| formula | symmetry | lab value | functional | volume [Å³ per atom] |
|---|---|---|---|---|
| Mg5S3Se2 | R3m | - | DFT (PBE) | 24.5 |
| ordered Zr0.5Ti0.5Si | Pmc21 | - | PET-OMat-S (machine-learned potential) | 16.5 |
| europium dichloride | Fm-3m | - | SevenNet-l3i5 (machine-learned potential) | 28.2 |
| RhCo3 | P-6m2 | - | SevenNet-0 (machine-learned potential) | 11.7 |
| zinc-blende AlAs | F-43m | volume = 22.67 Å³/atom (diffraction) | PET-MAD-S 1.6+D3(BJ) (machine-learned potential) | 22.6 |
| sulvanite Cu3NbSe4 | P-43m | - | PET-MAD-S 1.6 (machine-learned potential) | 22.8 |
| SnGeCSi5 | Amm2 | - | DFT (PBE) | 18.4 |
| PdPtTe2 | R3m | - | DFT (PBEsol) | 22.3 |
| Sr2Hf2Pb2As | Cc | - | PET-OMAD-S (machine-learned potential) | 27.5 |
| ordered In0.2Ga0.8P0.4Sb0.6 | Imm2 | - | r2SCAN meta-GGA | 26.3 |
| ScNbN2Br2 | Pmm2 | - | PBE+D3(BJ) | 19.9 |
| gold diantimonide | Pa-3 | volume = 24.60 Å³/atom (diffraction) | DFT (PBEsol) | 24.7 |
| Sn3Si | I-42d | - | vdW-DF-cx | 25.1 |
| Na2TiO3 | C2/c | - | DFT (PBEsol) | 10.9 |
| ordered Sc0.6In0.4N | I4/mmm | - | DFT (PBEsol) | 11.8 |
| Zr4CAs4 | I4/mmm | - | DFT (PBEsol) | 25.8 |